Computed values

- calcium iron carbide CaFeC, slab model of the (100) surface, ca. 12 Å thick, in the ordered crystal's own setting, outermost Ca sites occupied by Cd: LDA DOS within ~0.2 eV of EF 0.515 states/eV per atom
- FeIr2Rh intermetallic in I-4m2, (100) surface plane, 3.8 Å thick: PBEsol DOS within ~0.2 eV of EF 1.307 states/eV per atom, electron spin polarization in an energy window around EF 7.63 %, maximum site-projected spin moment 3.000 μB
- Pd2P in Fm-3m, (111) surface, 13.0 Å film: r²SCAN (remark: doubtful) DOS within ~0.2 eV of EF 0.601 states/eV per atom
- Sc5SnBi4 intermetallic in I4/m, (110) surface plane, 19.8 Å thick: r²SCAN DOS within ~0.2 eV of EF 0.339 states/eV per atom
- scandium iron arsenide ScFe4As2 in P42/mnm, (100) surface plane, 6.9 Å thick: HSE06 DOS within ~0.2 eV of EF 0.324 states/eV per atom, electron spin polarization in an energy window around EF -41.36 %, maximum site-projected spin moment 2.993 μB
- YZnGa3 intermetallic, slab model of the (100) surface, thickness ~8 Å, Al replacing the outermost Ga atoms: HSE06 (remark: doubtful) DOS within ~0.2 eV of EF 0.256 states/eV per atom
- strontium ruthenium nickel silicide SrRuNiSi2 in I-4m2, (100) surface plane, 4.0 Å thick: r²SCAN DOS within ~0.2 eV of EF 0.365 states/eV per atom
- PdAg2 intermetallic in Pnma, (001) surface plane, 13.6 Å thick: PBEsol DOS within ~0.2 eV of EF 0.350 states/eV per atom
- CrMo2CN2 in P-6m2, (11-20) surface plane, 8.5 Å thick: r2SCAN+rVV10 DOS within ~0.2 eV of EF 0.459 states/eV per atom
- NbRh5In4 intermetallic in P4/mmm, (110) surface plane, 8.6 Å thick: WC DOS within ~0.2 eV of EF 0.700 states/eV per atom
- CrAl3, (0001) film, about 9 Å thick, with In for the outermost Al: HSE06 DOS within ~0.2 eV of EF 0.330 states/eV per atom, electron spin polarization in an energy window around EF -29.00 %, maximum site-projected spin moment 3.668 μB
- Hf6AgSb2, (10-10) film, about 13 Å thick (on the ordered crystal's own axes), with Zr for the outermost Hf: SCAN+rVV10 DOS within ~0.2 eV of EF 0.926 states/eV per atom
- Pd3Ni in P63/mmc: PBEsol DOS within ~0.2 eV of EF 1.890 states/eV per atom, electron spin polarization in an energy window around EF -64.47 %, maximum site-projected spin moment 0.942 μB
- ScZr3Cu4 intermetallic in P4/mmm: LDA (VWN) DOS within ~0.2 eV of EF 1.170 states/eV per atom
- radium gold oxide Ra2AuO3, slab model of the (001) surface, approximately 13 Å thick, indexed in the unit cell of the ordered structure: r²SCAN DOS within ~0.2 eV of EF 0.070 states/eV per atom
- FeCoPt2 in I4/mmm: LDA DOS within ~0.2 eV of EF 0.887 states/eV per atom, Fermi velocity averaged over the Fermi surface 3.393 10⁵ m/s, electron spin polarization in an energy window around EF -43.68 %, maximum site-projected spin moment 2.821 μB
- Zr3PtNi2Zn3 intermetallic in P-62m: r²SCAN DOS within ~0.2 eV of EF 0.661 states/eV per atom
- hafnium nickel silicide Hf2NiSi2 in C2/m, (010) surface plane, 5.8 Å thick: r²SCAN DOS within ~0.2 eV of EF 0.754 states/eV per atom
- Mg3Ir2PdIn3 intermetallic, slab model of the (10-10) surface, ca. 13 Å thick, in the ordered crystal's own setting, outermost In sites occupied by Hg: r²SCAN DOS within ~0.2 eV of EF 0.428 states/eV per atom
- calcium yttrium arsenide CaY2As2 in P4/mbm, (100) surface plane, 11.6 Å thick: WC DOS within ~0.2 eV of EF 0.527 states/eV per atom
- tantalum niobium carbide Ta3NbC in C2/m, (110) surface plane, 6.3 Å thick: PBEsol DOS within ~0.2 eV of EF 0.844 states/eV per atom
- Co2Sn3 intermetallic in P63/mmc, (0001) surface plane, 18.9 Å thick: r2SCAN+rVV10 DOS within ~0.2 eV of EF 0.650 states/eV per atom
- HfNb3CN2 in Imm2, (100) surface plane, 11.0 Å thick: r²SCAN DOS within ~0.2 eV of EF 0.470 states/eV per atom
- cobalt platinum oxide CoPt2O6, slab model of the (10-10) surface, ca. 13 Å thick, in the ordered crystal's own setting, outermost O sites occupied by Se: HSE06 DOS within ~0.2 eV of EF 0.127 states/eV per atom, electron spin polarization in an energy window around EF -43.80 %, maximum site-projected spin moment 3.121 μB
- AgSbSe3 in C2/m, (100) surface, 20.4 Å film: r2SCAN+SOC DOS within ~0.2 eV of EF 0.519 states/eV per atom
- Pd8CuIn2 intermetallic in C2/m, (100) surface plane, 13.3 Å thick: HSE06 DOS within ~0.2 eV of EF 0.310 states/eV per atom
- PdNiSn in P-62m, (10-10) surface, 12.2 Å film: r²SCAN DOS within ~0.2 eV of EF 0.412 states/eV per atom
- SrNiAl2 intermetallic in Cmcm, (110) surface plane, 7.7 Å thick: r2SCAN+rVV10 DOS within ~0.2 eV of EF 0.480 states/eV per atom
- Sc2Pt5Zn intermetallic in Pbam, (100) surface plane, 13.9 Å thick: WC DOS within ~0.2 eV of EF 0.303 states/eV per atom
- PtNi2CuAl4 in P4mm, (110) surface, 10.3 Å film: r2SCAN+rVV10 DOS within ~0.2 eV of EF 0.352 states/eV per atom
- Pd5Ag intermetallic, slab model of the (010) surface, thickness ~12 Å, Ni replacing the outermost Pd atoms: PBEsol DOS within ~0.2 eV of EF 1.593 states/eV per atom, electron spin polarization in an energy window around EF -61.12 %, maximum site-projected spin moment 0.867 μB
- CoPd intermetallic in P-6m2: r2SCAN+rVV10 DOS within ~0.2 eV of EF 0.853 states/eV per atom, electron spin polarization in an energy window around EF -68.80 %, maximum site-projected spin moment 2.227 μB; vs measured: CoPd (alloy, Fm-3m): ordered moment 2 μB (for Co, neutron diffuse scattering)